KCa(NH2)3 (P21/c): calculated and measured properties

Volume
- calculated, r²SCAN: 10.99 Å³/atom
- lab: 11.40 Å³/atom (diffraction)

Density
- calculated, r²SCAN: 1.75 g/cm³
- lab: 1.7 g/cm³ (single crystal, measured density)